[DFT-PBEsol] ordered Si₁.₅Ge₁.₅N₄ (Pm), +1.5% biaxial strain in the (010) plane: cell volume per atom = 12 Å³/atom
[PBE+D3(BJ)] BiCsO₂ (C2/c): cell volume per atom = 24 Å³/atom
[PET-OMat-S (machine-learned potential)] Co₂Zr₂PSb (R3m): cell volume per atom = 17 Å³/atom
[PET-MAD-S 1.6 (machine-learned potential)] Hf2Ni2Sn (P4/mbm), +1.5% uniaxial strain along [100]: cell volume per atom = 17 Å³/atom
[PET-OMAD-S (machine-learned potential)] disilicon dinitride oxide (Cmc2₁): cell volume per atom = 12 Å³/atom [experimental value: volume 11.82 Å³/atom (diffraction)]
[DFT-PBEsol] ordered Si₀.₅Ge₀.₅ (P3̄m1): cell volume per atom = 21 Å³/atom
[optB88-vdW] GaIn₅As₆ (P4̄m2), at 1.5 GPa: cell volume per atom = 28 Å³/atom
[MACE-MPA-0 (machine-learned potential)] diamond-cubic tin, -1% biaxial strain in the (111) plane: cell volume per atom = 35 Å³/atom [experimental value: unstrained Sn (Fd-3m): volume 34.19 Å³/atom (diffraction)]